formula  space group  theory  result  experiment
Fe₃Li₂Ni₉P₇  P6̄  r²SCAN  ρ_calc 6.26 g/cc; E_coh 4.54 eV per atom; electronic DOS g(EF) 0.456 per eV per atom  -
Co₁₅Cu₂Y₂  R3̄m  r²SCAN  ρ_calc 8.14 g/cc; energy relative to competing phases 27 meV per atom; E_coh 4.63 eV per atom; electronic DOS g(EF) 0.67 per eV per atom  -
Ba₂O₆TaTl  Fm3̄m  DD-r2SCANH with spin-orbit coupling  DD-r2SCANH minimum direct gap minus fundamental gap 0.39 eV  -
Ge₂Ir₂Lu  P4/nmm  GGA-PBE  net magnetic moment μ 0.0 μB/atom  -
FeF2  I-42d  r2SCAN+U  atomic volume 15 Å³ per atom  FeF2 (P42/mnm): volume 12.16 Å³/atom (diffraction)
AlBiCaO₄  I4mm  r²SCAN  atomic volume 12 Å³ per atom  -
SrCoFeO4  Cc  r²SCAN  maximum magnetic moment on an individual atom 3.42 Bohr magnetons; magnetization 0.12 T; FM stabilisation energy against the most favourable competing order -398 meV per magnetic atom  -
CdH₄O₄Zn  Pm  r2SCAN+D4  formation energy -1.2 eV per atom  -
Cl₆LiSc₂  P4₂/mnm  r²SCAN  ρ_calc 2.52 g/cc; energy relative to competing phases 11 meV per atom; E_coh 4.21 eV per atom  -
HfMgS₃  Fddd  r²SCAN  atomic volume 21 Å³ per atom  -
CePt₂Si  Cmcm  r²SCAN  ρ_calc 11.89 g/cc; energy relative to competing phases -28 meV per atom; E_coh 6.20 eV per atom; electronic DOS g(EF) 0.73 per eV per atom  -
Ag₂Si₂Y  I4/mmm  r²SCAN  shear elastic modulus 59 GPa; Young's modulus (Y) 149 GPa  -